DFT results

According to PET-MAD-S 1.6 (machine-learned potential), La₃Ni₄Si₄ (Immm, orthorhombic) (under biaxial strain of -0.5% in the (001) plane) has an E_strain of 0.397 meV atom⁻¹ and an average in-plane stress (σ_xx + σ_yy)/2 (tensile > 0) of -0.692 GPa.
At the r2SCAN+D3(BJ) level, orthorhombic silicon(IV) selenide (Ibam, orthorhombic) (under biaxial strain of +1.5% in the (100) plane) (remark: doubtful) shows a length of lattice vector b of 9.814 angstrom. In experiments on SiSe2 (Ibam), a = 5.76, b = 6.03, c = 9.76 Å (diffraction, on the paper's own axes).